C6H14MgN8O14 (P-1): theory against experiment

Volume: calculated: r2SCAN+rVV10 9.39 Å³/atom | measured: 9.83 Å³/atom (150 K, diffraction)